crystal	symmetry	system	experiment	method	result
PtPdGe2Se2	P2_1	-	-	derived from perturbation theory for the dielectric response (r2SCAN)	mean Born effective charge Z* of palladium -2.23 e; refractive index for light polarised along the slowest principal axis 5.03
K2NaS3C3N3	R3	-	-	r2SCAN meta-GGA	ε∞ 2.51; lowest zone-center optical phonon frequency 22 cm-1; top of the phonon spectrum at Γ with the LO–TO correction applied 2143 cm-1; average polar-mode frequency ⟨ω⟩ 35 cm-1
MgTiB4	P6/mmm	-	-	r2SCAN meta-GGA	mean atomic volume 9.1 Å3/atom
SrInGa intermetallic	Pnma	-	-	r2SCAN meta-GGA	density 5.65 g/cm3; formation energy with respect to competing phases 53 meV per atom; E_coh 2.90 eV/atom; DOS at EF 0.21 per eV per atom
CsVO3 (cesium vanadium oxide)	Pbcm	-	volume 19.11 Å³/atom (diffraction)	r2SCAN+rVV10	mean atomic volume 18.6 Å3/atom
InOI	Pmmn	-	-	DD-RSH-CAM with spin-orbit coupling	calculated energy by which the lowest direct gap exceeds the band gap with the DD-RSH-CAM functional 0.13 eV
Cs2Au2Cl5 (cesium gold chloride)	P-1	-	-	rev-vdW-DF2	mean atomic volume 32.4 Å3/atom
Rb2LiAlH6 (rubidium lithium aluminum hydride)	R-3m	element: Li, hole: whole	-	r2SCAN, with a whole hole	Li K-edge E0 (first inflection, FCH) 58.90 eV; position of the first Li K-edge XANES peak (full core hole) 59.40 eV; Li K-edge XANES first-peak cross section (full core hole) 14.38 Mb; position of the most intense feature in the lithium K-edge spectrum calculated with a full 1s hole 59.40 eV
WNaO2N	I4cm	-	-	r2SCAN+rVV10	density 7.13 g/cm3; formation energy with respect to competing phases 74 meV per atom; E_coh 5.74 eV/atom
ThMo2B6 (thorium molybdenum boride)	Immm	-	-	r2SCAN meta-GGA	bulk resistivity at room temperature 16.4 μΩ·cm
Cs2NaBiBr6 (cesium sodium bismuth bromide)	I4/m	-	-	r2SCAN+rVV10	density 4.48 g/cm3; formation energy with respect to competing phases 5 meV per atom; E_coh 2.98 eV/atom
NH4In2I3	P3m1	-	-	HSE06 with spin-orbit coupling	calculated band-gap energy 2.26 eV
Ni2SbTe2	P6_3/mmc	-	volume 20.63 Å³/atom (diffraction)	r2SCAN+rVV10	mean atomic volume 20.8 Å3/atom
YAu9 intermetallic	P4/m	-	-	r2SCAN meta-GGA	flat-surface solar absorptance 33 %; localised surface plasmon Q factor (−ε1/ε2) for 633 nm light 0.75; R at 633 nm 67 %; luminous transmittance in daylight (10 nm film) 32 %
NiCuAl2Si2 (nickel copper aluminum silicide)	R3m	-	-	r2SCAN meta-GGA	magnetization M 0.00 μB per atom
Sn3Se2I2	R-3m	-	-	r2SCAN meta-GGA	highest hole effective mass in any crystal direction 0.32 m0; energy separation to the next band at the valence band maximum 1.35 eV; smallest vertical gap to the next band up among states near the conduction band edge 0.72 eV; minimum splitting between the top two valence bands near the VBM 1.11 eV; average in-plane electron effective mass (r2SCAN) 0.30 m0
Tc2OsC (technetium osmium carbide)	P-6m2	-	-	PBEsol with the coupling to phonons	electronic specific heat coefficient γ 6.17 mJ/(mol K²)
TiBa3Si2O9	C2/c	-	-	r2SCAN+rVV10	calculated smallest direct gap 4.56 eV
LaCs2IO6	Fm-3m	temperature: 300	-	self-consistent phonons (a learned potential corrected by r2SCAN, on DFT's structure as the potential relaxed it when warm)	lowest static phonon frequency in the supercell at 300 K (SCPH, r2SCAN-corrected potential) 52 cm-1; SCPH static frequency of the lowest cell-doubling phonon at 300 K with an r2SCAN-corrected MLIP 73 cm-1; static frequency of the lowest Γ-point optical phonon at 300 K from SCPH with an r2SCAN-corrected potential 102 cm-1; anharmonicity measure σ at 300 K from SCPH with an r2SCAN-corrected potential 0.21; volume at 300 K from SCPH with an r2SCAN-corrected machine-learned potential 16.76 Å3/atom; F_vib(300 K, SCPH, r2SCAN-corrected MLIP) 16.9 meV per atom
MgPdSn intermetallic	P-62m	-	-	r2SCAN meta-GGA	flat-surface solar absorptance 35 %; localised surface plasmon Q factor (−ε1/ε2) for 633 nm light 0.33; R at 633 nm 56 %; luminous transmittance in daylight (10 nm film) 27 %; reflectance difference between polarizations at 633 nm 35 points; ωp,mid/ωp,max (principal values) 0.82
LaH	Fm-3m	-	-	r2SCAN+rVV10	degree of current spin polarization (negative when minority-spin dominated) 0.0 %; rms group velocity of electrons at the Fermi energy 5.69 10⁵ m/s; minimum plasma energy ħω_p over all directions 4.13 eV; resistivity–mean free path product 16.6 10⁻¹⁶ Ω m²; minimum ρλ over the transport axes 16.6 10⁻¹⁶ Ω m²; resistivity–mean free path product along the least favorable axis 16.6 10⁻¹⁶ Ω m²
TlCuZrSe3 (thallium copper zirconium selenide)	Cmcm	-	-	r2SCAN+rVV10	εs 48.5
RbN3 (rubidium nitride)	P4/mmm	-	RbN3 (I4/mcm): density 2.788 g/cm³ (293 K)	r2SCAN+rVV10	density 2.79 g/cm3; formation energy with respect to competing phases 25 meV per atom; E_coh 4.02 eV/atom
CdSnF4 (cadmium tin fluoride)	Aem2	-	-	r2SCAN+rVV10	magnetization M 0.00 μB per atom